First-principles data

Q: What does HSE06+D3 give for C$_{11}$H$_{12}$FAtN$_4$O$_3$ [P1]?
A: The density is 2.422 g/cm³, the mean distance to the nearest neighbour is 1.179 Å, the lattice constant a is 5.622 Å, the lattice constant b is 6.866 Å, the lattice constant c is 9.027 Å and the mean distance from the At site to its first shell of neighbours is 2.167 Å.

Q: What does r²SCAN give for Fe$_2$InSi (iron indium silicide) [P4/mmm] (remark: doubtful: it relaxed to a cell whose proportions differ from the given one's by over 8%)?
A: The elastic constant C12 is 105.6 GPa, the elastic constant C13 is 102.5 GPa, the elastic constant C33 is 181.6 GPa, the elastic constant C44 is 52.93 GPa, the largest spin moment on one atom is 2.040 μB and the Poisson's ratio (Hill average) is 0.319.

Q: What does r2SCAN+rVV10 give for Sr$_2$CoGe (strontium cobalt germanide) [R3m] (uniaxially strained by +2% along [0001])?
A: The volume is 31 Å³/atom.

Q: What does HSE06 give for YTa$_7$O$_{19}$ (yttrium tantalum oxide) [P-6c2]?
A: The computed smallest direct gap is 4.834 eV.

Q: What does LDA (VWN) give for NbCo$_3$Si$_4$ (niobium cobalt silicide) [R3]?
A: The density of states within about 0.2 eV of the Fermi level is 0.836 states/eV per atom.

Q: What does PBEsol give for Sr$_2$Y$_2$O$_5$ (strontium yttrium oxide) [P4/mmm]?
A: The lowest optical phonon at the zone centre (negative if imaginary) is -111.8 cm⁻¹, the mean electronic relative permittivity is 4.149, the long-wavelength refractive index (mean over directions) is 2.037 and the birefringence (extraordinary less ordinary index) is 0.009.

Q: What does r2SCAN+D3(BJ) give for Mo$_2$S$_3$Se$_3$Ta [Cm] (+1.5% isotropic strain within the (001) plane)?
A: The volume is 20 Å³/atom.

Q: What does HSE06 give for Al$_5$As$_3$NP [R3m] (at p = 3 GPa)?
A: The computed smallest direct gap is 0.657 eV.

Task: estimate the LDA result for F$_5$In$_2$OW [I4mm] (remark: doubtful: the average over energy may be far from the value at the Fermi level itself, and can even change the other way).
Answer: density of states within about 0.2 eV of the Fermi level 0.601 states/eV per atom

Q: What does PBEsol give for Hf$_2$N$_2$Se [P6$_3$/mmc]?
A: The energy of formation is -1.7 eV/atom.

Q: What does PBEsol give for Al$_2$Ga$_3$P$_2$Sb$_3$ [I-4m2] (with the lattice vectors of Ga$_3$Al$_2$As$_2$Sb$_3$)?
A: The shear modulus (Hill average) is 34.00 GPa, the Young's modulus (Hill average) is 83.23 GPa, the elastic constant C11 is 101.1 GPa, the elastic constant C12 is 16.76 GPa, the elastic constant C13 is 33.63 GPa and the elastic constant C33 is 82.03 GPa.

Task: estimate the LAK result for L12 Pt$_3$Ti (remark: doubtful).
Answer: density of states within about 0.2 eV of the Fermi level 0.368 states/eV per atom and mean Fermi velocity 2.652 10⁵ m/s

Task: estimate the PBEsol result for Sr2Au6Sn [Fm-3m].
Answer: density of states within about 0.2 eV of the Fermi level 0.355 states/eV per atom

Task: estimate the PBEsol result for YbNbO$_4$ (ytterbium niobium oxide) [I4$_1$/amd] (remark: without LO-TO splitting).
Answer: top optical phonon 913 cm-1

Q: What does r2SCAN+D3(BJ) give for Al$_2$GaSe$_3$ (aluminum gallium selenide) [C2/m]?
A: The hole mass (harmonic mean over directions) is 0.731 m_e.

Task: estimate the OFR2 result for AgCO$_3$ [R-3c].
Answer: volume 11 Å³/atom

Task: estimate the MACE-MPA-0 (machine-learned potential) result for AlAuGeSe$_4$ [I-4].
Answer: lowest optical phonon at the zone centre (negative if imaginary) 22.62 cm⁻¹

Task: estimate the PBEsol result for Li$_4$SnS$_4$ (lithium tin sulfide) [I-42m].
Answer: elastic constant C33 18.43 GPa, elastic constant C44 10.70 GPa, Poisson's ratio (Hill average) 0.285, longitudinal speed of sound in a polycrystal 3.904 km/s, transverse speed of sound in a polycrystal 2.141 km/s and elastic Debye temperature 257.6 K

Task: estimate the PBEsol+DMFT result for HfNbS4 [P-3m1].
Answer: largest lasting moment of a d shell in the paramagnet 0.229 μB, largest instantaneous moment of a d shell 1.684 μB and mass enhancement of the quasiparticles 1.168

Q: What does r²SCAN give for SrTiV$_2$O$_8$ (strontium titanium vanadium oxide) [P-3m1] (P-3 before relaxation)?
A: The energy of formation is -3.0 eV/atom.

Q: What does r²SCAN give for L12-ordered Fe$_3$Pt?
A: The mean Fermi velocity is 3.057 10⁵ m/s, the spin polarisation near the Fermi level is -79.55 % and the largest spin moment on one atom is 3.050 μB.
As measured, Fe3Pt (Pm-3m) has an ordered moment of 2.7 μB (Cu3Au type, for Fe, 4.2 K, atomically ordered).

Task: estimate the TASK result for CsInCl$_3$ (cesium indium chloride) [R-3].
Answer: computed band gap 2.3 eV
Experimentally, CsInCl3 (charge-ordered distorted double perovskite, I4/m) has an optical gap of 2.9 eV (300 K, optical absorbance in diamond anvil cell).

Q: What does PBEsol give for V$_2$CrRu$_9$ intermetallic [P4/mmm]?
A: The elastic constant C33 is 456.0 GPa, the elastic constant C44 is 213.4 GPa, the Poisson's ratio (Hill average) is 0.277, the longitudinal speed of sound in a polycrystal is 6.885 km/s, the transverse speed of sound in a polycrystal is 3.827 km/s and the elastic Debye temperature is 537.4 K.

Q: What does PBEsol give for WRu$_8$ intermetallic [I4/mmm]?
A: The density of states within about 0.2 eV of the Fermi level is 1.086 states/eV per atom, the shear modulus (Hill average) is 181.3 GPa, the Young's modulus (Hill average) is 461.7 GPa, the elastic constant C11 is 624.1 GPa, the elastic constant C12 is 133.1 GPa and the elastic constant C13 is 259.7 GPa.